Calculated properties

Calculations on MgZnNF (space group P-6m2) (-1% biaxial strain in the (0001) plane) with DFT (PBEsol) yield a lowest ω_opt(Γ) (< 0 if imaginary) of 135.8 cm-1. Calculations on Nb3W3C2N4 (space group Cm) (+1.5% biaxial strain in the (001) plane) with SevenNet-0 (machine-learned potential) yield an average volume per atom of 11 Å³/atom. Calculations on alpha-TeO2 (space group P41212) with DFT (PBEsol) yield an average high-frequency dielectric constant of 6.148, a directionally averaged long-wavelength refractive index of 2.479 and a Δn (n_e − n_o) of 0.175. Experiment gives it an electronic permittivity of 5.38 (alpha, tetragonal paratellurite, single crystal, along c, 300 K, FT-IR reflectance), a refractive index of 2.35 and a size of the birefringence of 0.16 (paratellurite, single crystal, at 589 nm). With SevenNet-0+D3(BJ) (machine-learned potential), we obtain for Bi4Sb2Te9 (space group C2/m) an average volume per atom of 33 Å³/atom. With AM05, we obtain for A15 Nb3Al (space group Pm-3n) a near-Fermi-level density of states (DOS, window half-width ≈ 0.2 eV) of 1.554 states/eV per atom. Calculations on Zr2S3Te (space group P3m1) with r²SCAN+rVV10 yield a near-Fermi-level density of states (DOS, window half-width ≈ 0.2 eV) of 0.410 states/eV per atom. Calculations on a sheet of MoReS4 with PET-OMAD-S (machine-learned potential) yield a lowest ω_opt(Γ) (< 0 if imaginary) of 101.7 cm-1. Calculations on InGaSeTe (space group R3m) (+3% biaxial strain in (0001), no Poisson relaxation) with PBE+D3(BJ) yield a lowest ω_opt(Γ) (< 0 if imaginary) of 39.72 cm-1. Calculations on InScN2 (space group P-4m2) with DFT (PBE) (remark: without LO-TO splitting) yield a highest-frequency Γ mode without LO–TO splitting of 572 cm-1. With HSE06@PBE, we obtain for 14H-SiC (space group P3m1) (-1.5% biaxial strain in the (10-10) plane) a calculated lowest direct bandgap of 3.924 eV. Experimentally, unstrained SiC (cubic, F-43m) has a smallest direct gap of 6.0 eV (300 K). Calculations on V2WTiO8 (space group Pm) with DFT (PBE) (remark: doubtful) yield a maximum local spin moment of 1.546 Bohr magnetons. With HSE06 hybrid DFT, we obtain for SnSi2O6 (space group C2) (uniaxially strained by -1.5% along [100]) a calculated lowest direct bandgap of 5.457 eV. With r2SCAN meta-GGA, we obtain for GeSi3O8 (space group P321) (P321 ordering, 12% unlike pairs) a ΔE relative to the P3 configuration of -4.421 meV/atom. Calculations on GeSi5C5Sn (space group R3) (+2% biaxial strain in (0001), no Poisson relaxation) with HSE06@PBE yield a calculated E_gap of 2.2 eV. Calculations on YScAl4N6 (space group Cm) (+1.5% biaxial strain in (001), no Poisson relaxation) with r2SCAN meta-GGA yield a mean distance to the closest neighbouring atom of 2.052 Å, a smallest first-neighbour distance of scandium of 2.158 Å and a maximum distance from Sc to its first-shell neighbors of 2.240 Å. Calculations on In4SeS3 (space group Pm) with PET-OMAD-S+D3(BJ) (machine-learned potential) yield a formation energy of -0.6 eV/atom. Calculations on MnNiCl2Br2 (space group C2/m) with LDA (VWN)+U yield a net magnetization of 1.2 Bohr magnetons per atom. With GFN1-xTB (tight binding), we obtain for a sheet of W2S3Se (-1.5% uniaxial strain along a shortest lattice vector) a calculated lowest direct bandgap of 2.245 eV. Calculations on Mg5Zn2O7 (space group C2/m) ((100)-plane biaxial strain: +3%) with DFT (PBE) yield an average volume per atom of 10 Å³/atom. With DFT (PBE), we obtain for Ti2PtNiSn2 (space group R3m) an orientationally averaged effective hole mass (harmonic average) of 0.916 m0. Calculations on HfN (space group P63/mmc) (-0.5% biaxial strain in the (0001) plane) with PW91 (remark: doubtful) yield an average Fermi velocity of 4.860 10⁵ m/s. Calculations on Nb3Cr3C4 (space group P4mm) (under 2.5 GPa pressure) with r2SCAN meta-GGA yield a cell parameter a of 3.107 Å, a c-axis length of 12.28 Å, a density of 6.760 g/cm3, a mean distance to the closest neighbouring atom of 2.041 Å and an average distance from the Cr site to its first coordination shell of 2.097 Å. Calculations on Y3Sc2InN6 (space group Cm) ((001)-plane biaxial strain: -2%) with DFT (PBEsol) yield a cell parameter a of 14.17 Å, a b lattice parameter of 3.270 Å, a c-axis length of 6.732 Å, a density of 6.076 g/cm3, a mean distance to the closest neighbouring atom of 2.249 Å and a smallest first-neighbour distance of indium of 2.248 Å. Calculations on InF3 (space group Pm-3m) ((001)-plane biaxial strain: -3.6%) with HSE06@PBE yield a calculated lowest direct bandgap of 7.132 eV. Experimentally, unstrained InF3 (R-3c) has a band gap of 8.2 eV.